When MgZrPtPd in F-43m is calculated with r²SCAN, the volume is 17.2 Å³/atom.

When Zn2Fr2Te3 in C2/m, #12 is calculated with HSE06, the volume is 39.5 Å³/atom.

We ran r²SCAN on Ga2ZnPoTe3 in Cm, #8 and found that its volume is 31.3 Å³/atom.

We ran HSE06 on Zr8NbMoGa6 in I-42m and found that its volume is 19.0 Å³/atom.

We ran SevenNet-0 (machine-learned potential) on Al3Co2W3 in P-62m, #189 and found that its volume is 14.5 Å³/atom.

We ran r²SCAN on MoZrGe in Pnma, #62 and found that its volume is 17.5 Å³/atom.

We ran PBEsol on In4Al5GaAs8Bi2 in C2, #5 and found that its volume is 26.5 Å³/atom.

In experiments on AuCu3 (Pm-3m), the volume is 13.08 Å³/atom (diffraction). We ran PBEsol on L12 AuCu3 in Pm-3m and found that its volume is 12.8 Å³/atom.

We ran MACE-MPA-0 (machine-learned potential) on AuKS2 in P4/mbm, #127 and found that its volume is 26.8 Å³/atom.

When Te2AsPS in C2/m is calculated with HSE06+D3(BJ), the volume is 22.6 Å³/atom.

When CaMg4La5 in P4/mmm is calculated with PET-OMat-S (machine-learned potential), the volume is 33.0 Å³/atom.

When PtIr2 in I4/mmm, #139 is calculated with PBEsol, the volume is 14.4 Å³/atom.

When Ta4Nb3 in P6/mmm is calculated with HSE06, the volume is 18.4 Å³/atom.

Experimentally, Sc3As2 (Pnma) has a volume of 20.49 Å³/atom (diffraction). We ran PBEsol on Sc3As2 in Pnma, #62 and found that its volume is 19.8 Å³/atom.

We ran r²SCAN on AuLaSrGe in F-43m, #216 and found that its volume is 27.3 Å³/atom.

When Sn2InAlBa2H2 in Pm, #6 is calculated with PBEsol, the volume is 24.4 Å³/atom.

When Bi3Sc9C2N in P-3m1, #164 is calculated with PBEsol, the volume is 18.2 Å³/atom.

We ran PET-OMat-S (machine-learned potential) on Cu6La2P3 in P-62m, #189 and found that its volume is 16.5 Å³/atom.

When NiBeMg5O8 in Immm, #71 is calculated with MACE-MPA-0+D3(BJ) (machine-learned potential), the volume is 9.4 Å³/atom.

We ran MACE-MPA-0 (machine-learned potential) on NiCo5Ir in I4mm, #107 and found that its volume is 11.6 Å³/atom.

We ran PBEsol on ordered RhGa0.25Al0.75 in P4/mmm, #123 and found that its volume is 13.2 Å³/atom.

Measurements on MnSe2O5 (Pbcn) find a volume of 14.21 Å³/atom (diffraction). We ran MACE-MPA-0 (machine-learned potential) on MnSe2O5 in C2/c, #15 and found that its volume is 15.0 Å³/atom.

We ran r²SCAN on Hg5ZnNi8Ge2 in Amm2, #38 and found that its volume is 14.2 Å³/atom.

We ran PBEsol on V6CrOs4Ru in Imm2 and found that its volume is 13.1 Å³/atom.

We ran LDA on Cs2ZnSnTe4 in I-42m and found that its volume is 35.5 Å³/atom.

We ran GAM on CoSc4 in I4/m, #87 and found that its volume is 21.2 Å³/atom.

We ran r²SCAN on Cr2Mn in P-3m1 and found that its volume is 11.0 Å³/atom.

We ran PBEsol on Cu2In3Ga3P4S4 in I222 and found that its volume is 21.0 Å³/atom.

When Pt4Rh4TiSc3Mg4 in P-42m, #111 is calculated with HSE06, the volume is 15.7 Å³/atom.

When SrAs3 in C2/m, #12 is calculated with r²SCAN, the volume is 25.5 Å³/atom.

When ordered HfS1.5Se0.5 in Pm, #6 is calculated with rVV10, the volume is 23.5 Å³/atom.

We ran r²SCAN on NiCo3Ti2Ge4 in C222, #21 and found that its volume is 13.7 Å³/atom.